Ir2P (Fm-3m): theory against experiment

Lattice constant a: calculated: PBE 5.59 Å; r2SCAN 5.557 Å; PBEsol 5.533 Å | experiment: 5.535 Å (antifluorite); 5.546 Å (cubic)
Bulk modulus: calculated: LDA 326.6 GPa; r2SCAN 303 GPa; AM05 310.1 GPa; MACE-MPA-0 (machine-learned potential) 283.9 GPa; PBE 279.9 GPa; PET-OMat-S (machine-learned potential) 272 GPa; PBEsol 307 GPa; PET-OMAD-S (machine-learned potential) 290.3 GPa | experiment: 306 GPa (cubic anti-fluorite (CaF2-type), 300 K, synchrotron powder XRD in diamond anvil cell)
Density: calculated: PBEsol 16.29 g/cm³; r2SCAN 16.16 g/cm³; PBE 15.81 g/cm³ | experiment: 16.163 g/cm³ (x-ray)
Volume: calculated: SevenNet-l3i5 (machine-learned potential) 14.6 Å³/atom; MACE-MPA-0 (machine-learned potential) 14.24 Å³/atom; AM05 14.02 Å³/atom; LDA 13.92 Å³/atom; SevenNet-0 (machine-learned potential) 14.6 Å³/atom; PBEsol 14.12 Å³/atom; PET-OMAD-S (machine-learned potential) 14.14 Å³/atom; PET-OMat-S (machine-learned potential) 14.56 Å³/atom; optB86b-vdW 14.47 Å³/atom; PBE 14.55 Å³/atom; r2SCAN 14.23 Å³/atom | experiment: 14.19 Å³/atom (diffraction)